Computed values

In the lab, LuCuS2 (Pnma) shows a volume of 20.06 Å³/atom (diffraction). With PBE, we obtain for LuCuS2 (space group No. 62) a volume per atom of 20 Å³/atom.

With r2SCAN, we obtain for PdCu4Zn2Sn (space group No. 160) a volume per atom of 14 Å³/atom.

Calculations on MnNi6Al (space group P4/mmm) with r2SCAN yield a volume per atom of 11 Å³/atom.

With r2SCAN, we obtain for Na5Li6Bi4 (space group No. 215) a volume per atom of 23 Å³/atom.